| formula | symmetry | case | theory | max. atomic spin moment m_s [μ_B] | experiment |
|---|---|---|---|---|---|
| beta-CsCoO2 | - | - | r2SCAN meta-GGA | 2.730 | ordered moment = 2.628 μB (for Co, 300 K, neutron powder diffraction) |
| Sc3TiO6 | P-62m, hexagonal | - | HSEsol | 0.642 | - |
| TaFeSb | F-43m, cubic | in the unit cell of VFeSb | GGA-PBE | 0.000 | - |
| Hf2TiTaO8 | P2, monoclinic | - | GGA-PBEsol | 0.600 | - |